Ba5Cd in C2/m, no. 12 by PBEsol (remark: without LO-TO splitting) => highest zone-center phonon 92 cm-1
NbW6 in C2/m, no. 12 by GFN1-xTB (tight binding) (remark: without LO-TO splitting) => highest zone-center phonon 256 cm-1
C52H32N6 in P-1, no. 2, at 1 GPa by SevenNet-0+D3(BJ) (machine-learned potential) (remark: without LO-TO splitting) => highest zone-center phonon 3217 cm-1
PtPdGe2Si2 in R-3m, no. 166 by MACE-MPA-0 (machine-learned potential) (remark: without LO-TO splitting) => highest zone-center phonon 233 cm-1
VCoSi in R-3m by HSE06 (remark: without LO-TO splitting) => highest zone-center phonon 395 cm-1
PdAg2Cu3Sn6 in P3m1 by PET-OMat-S (machine-learned potential) (remark: without LO-TO splitting) => highest zone-center phonon 207 cm-1
La2ZnPtO6 in R-3, no. 148 by PBEsol (remark: without LO-TO splitting) => highest zone-center phonon 652 cm-1
C11H12FIN4O3 in P1, no. 1, at 2 GPa by MACE-MPA-0+D3(BJ) (machine-learned potential) (remark: without LO-TO splitting) => highest zone-center phonon 3612 cm-1
Ca2Si3O8 in C2/m, no. 12 by MACE-MPA-0 (machine-learned potential) (remark: without LO-TO splitting) => highest zone-center phonon 775 cm-1
rocksalt yttrium monoselenide in Fm-3m, no. 225, at 1.5 GPa by PBEsol (remark: without LO-TO splitting) => highest zone-center phonon 220 cm-1
C5H10N10S2 in P-1, no. 2 by r2SCAN+D3(BJ) (remark: without LO-TO splitting) => highest zone-center phonon 3156 cm-1
Cd3Lu4Ga in P4/mmm, no. 123 by PET-OMAD-S (machine-learned potential) (remark: without LO-TO splitting) => highest zone-center phonon 138 cm-1
borazine (BNH2), at 1.5 GPa by rVV10 (remark: without LO-TO splitting) => highest zone-center phonon 3475 cm-1 [expt.: BNH2 (P43212) at ambient pressure: highest zone-centre phonon = 3442 cm⁻¹ (105 K, ATR infrared spectroscopy)]
Ag7In in Fm-3m by SevenNet-0 (machine-learned potential) (remark: without LO-TO splitting) => highest zone-center phonon 150 cm-1
C2H7N3O2 in P-1, no. 2, at 1 GPa by PET-OMAD-S+D3(BJ) (machine-learned potential) (remark: without LO-TO splitting) => highest zone-center phonon 3128 cm-1
Hf3Ir in Pm-3n, no. 223 by SOGGA (remark: without LO-TO splitting) => highest zone-center phonon 218 cm-1
Co2NiIn2 in R3m by PET-OMat-S (machine-learned potential) (remark: without LO-TO splitting) => highest zone-center phonon 210 cm-1
Nb8Pb in I4/mmm, no. 139 by PBEsol (remark: without LO-TO splitting) => highest zone-center phonon 229 cm-1
AgTlGeF6 in F-43m, no. 216 by PBEsol (remark: without LO-TO splitting) => highest zone-center phonon 571 cm-1
Ti2FeCoSb2 in R3m, no. 160 by SevenNet-0 (machine-learned potential) (remark: without LO-TO splitting) => highest zone-center phonon 215 cm-1
Sn2Ge3Se2Te3 in C2/m by PET-OMAD-S (machine-learned potential) (remark: without LO-TO splitting) => highest zone-center phonon 151 cm-1
alpha-niobium(IV) oxide, at 6 GPa by CAM-B3LYP (remark: without LO-TO splitting) => highest zone-center phonon 898 cm-1
Cr2PtPdNi2 in P4/mmm, no. 123 by PET-OMat-S (machine-learned potential) (remark: not the ground state; without LO-TO splitting) => highest zone-center phonon 299 cm-1
Zr2SSe3 in Pmm2, no. 25 by GFN1-xTB (tight binding) (remark: doubtful: it relaxed to a cell whose proportions differ from the given one's by over 8%; without LO-TO splitting) => highest zone-center phonon 337 cm-1
Fe2Pt2PdNi in P4mm, no. 99 by PET-OMat-S (machine-learned potential) (remark: without LO-TO splitting) => highest zone-center phonon 281 cm-1
Pd3Au2Sn3 in R-3m, no. 166 by PET-OMAD-S (machine-learned potential) (remark: without LO-TO splitting) => highest zone-center phonon 197 cm-1
ThCu2Sb2 in P-3m1, no. 164 by MACE-MPA-0 (machine-learned potential) (remark: without LO-TO splitting) => highest zone-center phonon 185 cm-1
LiBa2AuAs2 in P-6m2, no. 187 by PET-OMAD-S (machine-learned potential) (remark: without LO-TO splitting) => highest zone-center phonon 342 cm-1
FeCoPd2 in P3m1 by EAM (force field) (remark: without LO-TO splitting) => highest zone-center phonon 273 cm-1
C22H8NiO6S12 in P21/c, no. 14, at 3 GPa by rVV10 (remark: doubtful: the cell isn't fully relaxed; without LO-TO splitting) => highest zone-center phonon 3171 cm-1
Zn2AlBiO6 in R3 by MACE-MPA-0 (machine-learned potential) (remark: without LO-TO splitting) => highest zone-center phonon 598 cm-1
Hf3Zr3FeSb2 in P-62m by PET-OMat-S (machine-learned potential) (remark: without LO-TO splitting) => highest zone-center phonon 198 cm-1